Computed values

CaAuAs in P-6m2 | optB88-vdW (remark: without LO-TO splitting) | top zone-centre optical mode: 177 1/cm
cesium mercury indium selenide (CsHg₂InSe₄) in I222, No. 23 | DFT-r2SCAN (remark: without LO-TO splitting) | top zone-centre optical mode: 242 1/cm
CsYHgF6 in P312, +1% uniaxial strain along [0001] | DFT-PBEsol (remark: without LO-TO splitting) | top zone-centre optical mode: 440 1/cm
ordered In₀.₂Al₀.₈Sb₀.₂As₀.₈ in R3m, No. 160, ε_biax = -0.5% in the (11-20) plane | DFT-HSE06 (remark: without LO-TO splitting) | top zone-centre optical mode: 386 1/cm
barium gold arsenide (Ba₂AuAs) in Fm-3m, No. 225, in the Ba₂AuSb lattice | GAM (remark: without LO-TO splitting) | top zone-centre optical mode: 73 1/cm
NbNi5 in F-43m | DFT-r2SCAN (remark: without LO-TO splitting) | top zone-centre optical mode: 453 1/cm
intermetallic CaScAu₂Ga₂ in P-3m1, No. 164 | DFT-PBEsol (remark: without LO-TO splitting) | top zone-centre optical mode: 222 1/cm
LiC₂HO₂ in P-1, No. 2, uniaxial strain ∥ [100]: +3% | DFT-PBEsol (remark: without LO-TO splitting) | top zone-centre optical mode: 3087 1/cm
ordered ScW₀.₅Mo₀.₅ in P4mm, No. 99 | DFT-PBEsol (remark: without LO-TO splitting) | top zone-centre optical mode: 248 1/cm
In₆P₄SbAs in Cm, No. 8, under biaxial strain of +3% in the (010) plane, other dimensions fixed | SevenNet-0 (machine-learned potential) (remark: without LO-TO splitting) | top zone-centre optical mode: 279 1/cm
intermetallic PdPtAgAl in I4/mmm, No. 139, in the PdPtAgGa lattice | DFT-HSE06 (remark: without LO-TO splitting) | top zone-centre optical mode: 337 1/cm
MgB₂GeN₄ in I-42m, No. 121 | DFT-r2SCAN (remark: without LO-TO splitting) | top zone-centre optical mode: 938 1/cm
ordered ZnS₀.₂Te₀.₈ in R3m, No. 160 | DFT-PBEsol (remark: without LO-TO splitting) | top zone-centre optical mode: 304 1/cm
platinum lead fluoride (PtPbF₆) in R-3, No. 148 | PET-OMat-S (machine-learned potential) (remark: without LO-TO splitting) | top zone-centre optical mode: 560 1/cm
Cs₂RbAsF₆ in Fm-3m, No. 225, uniaxial strain ∥ [110]: +0.8% | DFT-r2SCAN (remark: without LO-TO splitting) | top zone-centre optical mode: 479 1/cm
MoAs2 in C2/m, -1.6% biaxial strain in the (001) plane | DFT-r2SCAN (remark: without LO-TO splitting) | top zone-centre optical mode: 318 1/cm
ordered TiNiCuIn₀.₅Al₀.₅ in P-4m2, No. 115 | PET-OMat-S (machine-learned potential) (remark: without LO-TO splitting) | top zone-centre optical mode: 312 1/cm
intermetallic RuAl₅ in I4/mcm, No. 140 | SevenNet-l3i5 (machine-learned potential) (remark: without LO-TO splitting) | top zone-centre optical mode: 398 1/cm
intermetallic PtAg₃ in P6₃/mmc, No. 194 | EAM (force field) (remark: without LO-TO splitting) | top zone-centre optical mode: 199 1/cm
LiScTe2 in R-3m | DFT-PBEsol (remark: without LO-TO splitting) | top zone-centre optical mode: 265 1/cm
SrGaP in P3m1 | DFT-PBEsol (remark: without LO-TO splitting) | top zone-centre optical mode: 257 1/cm
intermetallic SrMg₂Bi₂ in I4/mmm, No. 139, ε_biax = +2% in the (001) plane | optB88-vdW (remark: without LO-TO splitting) | top zone-centre optical mode: 234 1/cm
strontium copper oxide (SrCu₂O₂) in I4₁/amd, No. 141 | DFT-r2SCAN (remark: without LO-TO splitting) | top zone-centre optical mode: 609 1/cm
RbLiCdF6 in P312 | DFT-PBEsol (remark: without LO-TO splitting) | top zone-centre optical mode: 439 1/cm
Ti3Pt3PbSi2 in Imm2 | DFT-r2SCAN (remark: without LO-TO splitting) | top zone-centre optical mode: 349 1/cm
zinc manganese telluride (ZnMn₃Te₄) in R3m, No. 160 | SevenNet-0 (machine-learned potential) (remark: not the ground state; without LO-TO splitting) | top zone-centre optical mode: 173 1/cm
intermetallic RhPdZnAl in P4mm, No. 99 | HISS (remark: without LO-TO splitting) | top zone-centre optical mode: 342 1/cm
ordered In₀.₅Ga₀.₅P₀.₂₅As₀.₇₅ in P3m1, No. 156, at 6 gigapascals | DFT-HSE06 (remark: without LO-TO splitting) | top zone-centre optical mode: 361 1/cm
ordered Sc₀.₅In₀.₅N in I4₁/amd, No. 141 | DFT-PBEsol (remark: without LO-TO splitting) | top zone-centre optical mode: 506 1/cm
intermetallic VCo in Pm-3m, No. 221 | PET-OMat-S (machine-learned potential) (remark: without LO-TO splitting) | top zone-centre optical mode: 220 1/cm
α-quartz silicon dioxide in P3₂21, No. 154, shear strain of +2.25% between the [1-100] and [0001] directions | DFT-PBEsol (remark: without LO-TO splitting) | top zone-centre optical mode: 1140 1/cm; vs observed: unstrained SiO2 (P3221): highest zone-centre phonon 1157 cm⁻¹ (1.5 K, infrared reflectivity fit)
Mg₃BN₃ (magnesium boron nitride) in P4/mmm, No. 123 | optB88-vdW (remark: without LO-TO splitting) | top zone-centre optical mode: 1721 1/cm